| formula | symmetry | system | method | remark | result | expt. |
|---|---|---|---|---|---|---|
| TiVO3 | R-3 | +2% biaxial strain in the (11-20) plane, other dimensions held | DFT (PBE) | - | largest spin moment on one atom 1.639 μB; energy relative to the unstrained cell 10.58 meV/atom; mean in-plane stress, positive in tension 7.935 GPa | - |
| LiInSeTe | I212121, no. 24 | - | DFT (PBE) | - | mean electron mass 0.21 electron masses | - |
| In3Al5N8 | Pm, no. 6 | - | DFT (PBEsol) | - | energy of formation -0.84 eV per atom | - |
| LiScSe2 | Pna21 | on the lattice of LiInSe2 | DFT-LDA | - | mean electron mass 2.55 electron masses | - |
| Pb3ZrTi2O9 | P4mm | -3% biaxial strain in the (001) plane | DFT (PBEsol) | - | volume 13.4 Å³ per atom | - |
| SnS | Pnma | -0.8% biaxial strain in the (010) plane | DFT (PBEsol) | - | volume 23.2 Å³ per atom | unstrained SnS (Pnma): volume = 24.31 Å³/atom (diffraction) |
| In3GaAs4 | P-43m, no. 215 | - | PET-OMAD-S (machine-learned potential) | - | volume 26.8 Å³ per atom | - |
| In5As3Sb2 | R3m, no. 160 | - | MACE-MPA-0+D3(BJ) (machine-learned potential) | - | energy of formation -0.10 eV per atom | - |
| zinc-blende InP | F-43m | -1% biaxial strain in the (001) plane | PBEsol+D3(BJ) | without LO-TO splitting | top optical phonon 317 cm⁻¹ | unstrained InP (zincblende, F-43m): highest zone-centre phonon = 308.2 cm⁻¹ (4.2 K, quoted from earlier work) |
| Ta3VC4 | P21/m, no. 11 | - | PET-OMAD-S (machine-learned potential) | - | bulk modulus 293 GPa | - |
| LiBiV4O12 | P-1, no. 2 | 2.5 GPa | r2SCAN meta-GGA | - | volume 11.5 Å³ per atom | - |
| CoNiSi4 | R-3m | - | DFT-LDA | - | lattice constant a 3.750 Å; lattice constant c 18.41 Å; density 5.110 g/cm³; mean distance to the nearest neighbour 2.279 Å | - |
| TiNbVN3 | Imm2, no. 44 | (100) in-plane biaxial strain of +1.5% | DFT-LDA | - | lattice constant a 2.924 Å; lattice constant b 4.275 Å; lattice constant c 9.091 Å; density 6.831 g/cm³; mean distance to the nearest neighbour 2.072 Å; shortest distance from Ti to its first shell of neighbours 2.034 Å | - |
| Sn4Ge2HfSiO16 | Fmmm, no. 69 | +1.2% shear deformation between [001] and [010] | DFT (PBE) | - | hole mass (harmonic mean over directions) 1.951 m_e; energy relative to the unstrained cell 0.245 meV/atom; shear stress 0.579 GPa | - |
| common salt | P63mc, no. 186 | fixed AgCl cell | HSE06@PBE | - | computed band gap 6.59 eV | unstrained NaCl (Fm-3m): band gap = 8.5 eV |
| cubic BaTiO3 | Pm-3m | +1.2% biaxial strain in the (001) plane | DFT (PBEsol) | doubtful | hole mass (harmonic mean over directions) 1.166 m_e | - |